Compound	Space group	Case	measured	Method	Remark	Result
orthorhombic Si2CAs4	Aea2	-	-	LDA	-	density of states within about 0.4 eV of the Fermi level 0.151 states/eV per atom
YBO2Se	Cmc21	+1.2% uniaxial strain along [010]	-	r2SCAN	-	computed smallest direct gap 3.275 eV
tetragonal MnAu9Pt2	P4/mmm	-	-	PET-OMat-S (machine-learned potential)	-	shear modulus (Hill average) 21.83 GPa; Young's modulus (Hill average) 62.41 GPa; elastic constant C11 162.1 GPa; elastic constant C12 139.0 GPa; elastic constant C13 138.8 GPa; elastic constant C33 163.5 GPa
tetragonal MoCrIr6	P4/mmm	-	-	r2SCAN	-	density of states within about 0.2 eV of the Fermi level 0.610 states/eV per atom; spin polarisation near the Fermi level 43.73 %; largest spin moment on one atom 2.770 μB
triclinic RbPH	P1	-	-	SevenNet-0 (machine-learned potential)	doubtful: it relaxed to a cell whose proportions differ from the given one's by over 8%	bulk modulus 7 GPa
hexagonal HoSH	P-6m2	-	-	v2-sregTM	-	density of states within about 0.2 eV of the Fermi level 1.735 states/eV per atom; mean Fermi velocity 0.429 10⁵ m/s; spin polarisation near the Fermi level -96.79 %; largest spin moment on one atom 3.881 μB
tetragonal HfPdAg	I4mm	+1% [110] uniaxial strain, lateral dimensions fixed	-	optPBE-vdW	-	density of states within about 0.2 eV of the Fermi level 0.397 states/eV per atom; mean Fermi velocity 5.160 10⁵ m/s; energy relative to the unstrained cell 1.349 meV/atom; uniaxial stress, positive in tension 2.458 GPa
Ca5MgTe5S	Cm	-0.75% biaxial strain in the (100) plane	-	GW (G₀W₀@r2SCAN)	-	computed band gap 3.1 eV
triclinic ordered In0.75Al0.25Sb	P-1	ordered C2/m structure with 42% unlike-atom pairs	-	PBEsol	-	volume 26 Å³/atom
cubic zirconium dodecaboride	Fm-3m	(111)-plane biaxial strain: +1.2%	unstrained ZrB12 (Fm-3m): highest zone-centre phonon 1090 cm⁻¹ (single crystal, polarised Raman scattering)	CHGNet 0.3.0 (machine-learned potential)	without LO-TO splitting	top optical phonon 906 cm-1
trigonal Sm6O6TeS2	P-31m	-	-	PBEsol	-	volume 18 Å³/atom
triclinic SnSiGeO6	P1	(010)-plane biaxial strain: +0.8%	-	PBEsol	doubtful	hole mass (harmonic mean over directions) 4.262 m_e
Nb2CoTa5	Imm2	-	-	r2SCAN+rVV10	-	density of states within about 0.2 eV of the Fermi level 0.926 states/eV per atom
rhombohedral BaVF6	R-3m	-	-	PBEsol+SOC	-	net moment 0.1 μB/atom
tetragonal Sr3TiGeO7	I4mm	-	-	PBEsol	-	lowest optical phonon at the zone centre (negative if imaginary) 92.24 cm⁻¹; mean electronic relative permittivity 4.838; long-wavelength refractive index (mean over directions) 2.200; birefringence (extraordinary less ordinary index) -0.051
CrV2MoO6	R3	-2.4% biaxial strain in the (0001) plane	-	AM05	-	computed band gap 0.0 eV
rhombohedral CoAl6	R-3m	in the ferromagnetic phase	-	PBEsol	-	lattice constant a 2.810 Å; lattice constant c 45.93 Å; density 3.503 g/cm³; mean distance to the nearest neighbour 2.644 Å
Zn2GaMg	Pmma	+1% uniaxial strain along [001]	-	r2SCAN	-	lattice constant a 4.030 Å; lattice constant b 4.018 Å; lattice constant c 8.152 Å; density 5.657 g/cm³; mean distance to the nearest neighbour 2.741 Å; shortest distance from Mg to its first shell of neighbours 2.845 Å
rhombohedral zinc tin trioxide	R32	-	-	SevenNet-l3i5 (machine-learned potential)	-	volume 12 Å³/atom
orthorhombic Ru3CoAgAl4	Fmm2	(001)-plane biaxial strain: +1.2%	-	SevenNet-l3i5 (machine-learned potential)	-	volume 14 Å³/atom
tetragonal Cu2ZnGaTe4	I-4	-	-	PBEsol	-	energy of formation -0.2 eV/atom
ScGeTe4	Cmc21	at 1.5 GPa	-	r2SCAN	-	computed band gap 0.0 eV
ordered Hf0.75Ti0.25S2	-	2D sheet, ε_biax = -1.5% in plane	-	HSE06	-	electron affinity 5.3 eV
NdRu2CP	Cmcm	-	-	PBEsol	-	energy of formation -0.7 eV/atom